Calculated properties

Formula; Space group; lab value; Functional; Atomic volume [Å^3/atom]
hexagonal CaNiO3; P63mc; -; r²SCAN+U; 11
tetragonal Zr3Ni4Sb2As2; I-42m; -; r²SCAN; 19
hexagonal La3ZrSb5; P63/mcm; -; r²SCAN+rVV10; 28
tetragonal Cr3Pd12Cu; P4/mmm; -; r²SCAN; 15
orthorhombic RbPbPaS4; Imma; -; r²SCAN+rVV10; 30
triclinic Tl3OsBr7; P1; -; r²SCAN+rVV10; 30
Ba6Bi2PSe; P21/c; -; r²SCAN+rVV10; 43
orthorhombic La11Pd4Al9; Cmmm; -; r²SCAN; 26
tetragonal Ba2RhPd3Sn4; P-4m2; -; r²SCAN; 24
orthorhombic ScRuAl; Pnma; -; r²SCAN; 17
Sr2Zn5Ge3; Ibam; -; r²SCAN; 20
Rh5Ir; Cmmm; -; r²SCAN; 14
orthorhombic K2TiTeSe2; Cmcm; -; r²SCAN+rVV10; 31
orthorhombic La2CuGe3; Pmm2; -; r²SCAN; 23
orthorhombic Sc3Zr; Pmm2; -; r²SCAN; 24
monoclinic C14H8I2; C2/c; volume 12.26 Å³/atom (223 K, diffraction); r²SCAN+rVV10; 12
CrNi14Ir; Amm2; -; r²SCAN; 11
triclinic Na5U2Cl12; P-1; -; r²SCAN+U; 25
monoclinic La2(SO4)3; C2/c; -; r²SCAN; 15
PbBrCl; R-3m; -; r²SCAN+rVV10; 33
Ba2SmMoO6; P-1; Ba2SmMoO6 (I4/mmm): volume 15.25 Å³/atom (diffraction); r²SCAN+U; 15
cubic AuGaAl; F-43m; -; r²SCAN; 18
rhombohedral LaIr3Si7; R-3c; -; r²SCAN; 16
monoclinic La3NiPt8; Cm; -; r²SCAN; 19